Q: What does HSE06 hybrid DFT give for GaB2NAs2 (space group P3m1, trigonal) (pressurized to 3 GPa)?
A: The calculated smallest valence-to-conduction band gap at the same k-point is 0.947 eV.

Task: estimate the WC result for SrCa2NSb (space group P4/mmm, tetragonal).
Answer: calculated smallest valence-to-conduction band gap at the same k-point 0.211 eV

Q: What does GW (G0W0 from r²SCAN) give for MgTe (space group P4_2/mnm, tetragonal)?
A: The calculated smallest valence-to-conduction band gap at the same k-point is 4.039 eV.
Experiment gives MgTe (F-43m) a band gap of 3.5 eV (quoted in the Experimental column of Table 1).

Task: estimate the HSE06 hybrid DFT result for Sn5S2Se2Te (space group R3m, rhombohedral) (-1.2% isotropic strain within the (10-10) plane).
Answer: calculated smallest valence-to-conduction band gap at the same k-point 0.277 eV, elastic strain energy 1.290 meV per atom and average of the two in-plane principal stresses (tension taken as positive) -0.630 GPa

Q: What does DD-RSH-CAM give for LiBeP (space group P6_3/mmc, hexagonal)?
A: The calculated smallest valence-to-conduction band gap at the same k-point is 2.664 eV.

Q: What does HSE06 hybrid DFT give for cubic Zr3N4 (-0.5% isotropic strain within the (110) plane)?
A: The calculated smallest valence-to-conduction band gap at the same k-point is 1.536 eV, the elastic strain energy is 0.698 meV per atom and the average of the two in-plane principal stresses (tension taken as positive) is -2.118 GPa.
In the lab, unstrained Zr3N4 (cubic (c-Zr3N4), I-43d) shows a band gap of 1.6 eV.

Q: What does DD-PBE0+SOC give for CaBiSe3 (space group C2/m, monoclinic) (lattice fixed to that of BaBiSe3)?
A: The calculated smallest valence-to-conduction band gap at the same k-point is 1.241 eV.

Q: What does HSE06 hybrid DFT give for Tl4SiGe3P4 (space group Cm) (on the lattice of Al4SiGe3P4)?
A: The calculated smallest valence-to-conduction band gap at the same k-point is 0.754 eV.

Q: What does LDA+SOC give for Li2PdH4 (space group I4/mmm, tetragonal)?
A: The calculated smallest valence-to-conduction band gap at the same k-point is 1.941 eV.

Q: What does HSE06 hybrid DFT give for Mg2SeTe (space group P4/mmm, tetragonal)?
A: The calculated smallest valence-to-conduction band gap at the same k-point is 1.654 eV.

Q: What does r2SCAN meta-GGA give for MgCdS2 (space group R3m, rhombohedral)?
A: The calculated smallest valence-to-conduction band gap at the same k-point is 2.419 eV.

Task: estimate the PBEsol0 result for Cs4HCl2Br (space group P2/m, monoclinic).
Answer: calculated smallest valence-to-conduction band gap at the same k-point 4.997 eV

Task: estimate the SOGGA11 result for BaCaBiTaO6 (space group R3, rhombohedral).
Answer: calculated smallest valence-to-conduction band gap at the same k-point 3.119 eV

Task: estimate the PBEsol0+SOC result for Sr2Cu2SSeF2 (space group P4mm, tetragonal).
Answer: calculated smallest valence-to-conduction band gap at the same k-point 3.225 eV

Q: What does DFT (PBEsol) give for KInMo2O8 (space group P-3m1, trigonal)?
A: The calculated smallest valence-to-conduction band gap at the same k-point is 4.124 eV.

Task: estimate the rSCAN result for RbK2NaBr4 (space group P2/m, monoclinic) (lattice fixed to that of RbK2NaI4).
Answer: calculated smallest valence-to-conduction band gap at the same k-point 4.284 eV

Task: estimate the TPSS result for Ruddlesden-Popper Ba2SnO4 (space group I4/mmm) (+1% uniaxial strain along [001], other dimensions held).
Answer: calculated smallest valence-to-conduction band gap at the same k-point 3.298 eV

Q: What does evGW0@PBEsol give for AgCa2GaSe4 (space group I-42m, tetragonal)?
A: The calculated smallest valence-to-conduction band gap at the same k-point is 2.870 eV.

Q: What does vdW-DF-cx give for TiHf2S4Se2 (space group P-3m1, trigonal)?
A: The calculated smallest valence-to-conduction band gap at the same k-point is 0.250 eV.

Task: estimate the SCAN+rVV10 result for Tl2SnZn2Te4 (space group C2/m, monoclinic) (lattice fixed to that of Cs2SnZn2Te4).
Answer: calculated smallest valence-to-conduction band gap at the same k-point 0.945 eV

Task: estimate the DD-r²SCANH result for Mg2CdHgTe4 (space group P3m1, trigonal) (+2% (0001) biaxial strain, out-of-plane dimension fixed).
Answer: calculated smallest valence-to-conduction band gap at the same k-point 1.245 eV

Task: estimate the HSE06 hybrid DFT result for Sn5SSe3Te (space group R3m, rhombohedral).
Answer: calculated smallest valence-to-conduction band gap at the same k-point 0.346 eV

Task: estimate the DFT (PBEsol) result for KNa2VO4 (space group I-42m, tetragonal) (pressurized to 2.5 GPa).
Answer: calculated smallest valence-to-conduction band gap at the same k-point 3.868 eV

Q: What does MS1 give for SbF3 (space group Ama2) (at 1.5 GPa)?
A: The calculated smallest valence-to-conduction band gap at the same k-point is 5.059 eV.

Task: estimate the r2SCAN meta-GGA result for Ga4SiGe3P4 (space group Cm, monoclinic).
Answer: calculated smallest valence-to-conduction band gap at the same k-point 1.248 eV

Q: What does optB86b-vdW give for K2TeBr4I2 (space group C2/m, monoclinic)?
A: The calculated smallest valence-to-conduction band gap at the same k-point is 2.118 eV.

Q: What does HSE06 hybrid DFT give for Ba2CaMoO6 (space group C2/m, monoclinic)?
A: The calculated smallest valence-to-conduction band gap at the same k-point is 3.640 eV.

Task: estimate the HSE06 hybrid DFT result for Bi2O2Se (space group I4/mmm, tetragonal) (+1.5% [001] uniaxial strain).
Answer: calculated smallest valence-to-conduction band gap at the same k-point 2.279 eV

Task: estimate the GAM result for AgInTe2 (space group I-42m, tetragonal) (+1% isotropic strain within the (110) plane).
Answer: calculated smallest valence-to-conduction band gap at the same k-point 0.798 eV
When unstrained AgInTe2 (I-42d) is measured, the smallest direct gap is 1.12 eV (300 K, absorption).

Task: estimate the RS-DDH result for K2CN2 (space group C2/m, monoclinic).
Answer: calculated smallest valence-to-conduction band gap at the same k-point 6.032 eV

Q: What does HISS give for AgGa3As2Te2 (space group P-4m2)?
A: The calculated smallest valence-to-conduction band gap at the same k-point is 1.116 eV and the hole eff. mass (directional harmonic avg.) is 0.211 m_0.

Q: What does HSE06 hybrid DFT give for MgZnSe2 (space group P3m1, trigonal) (pressurized to 4.5 GPa)?
A: The calculated smallest valence-to-conduction band gap at the same k-point is 3.042 eV.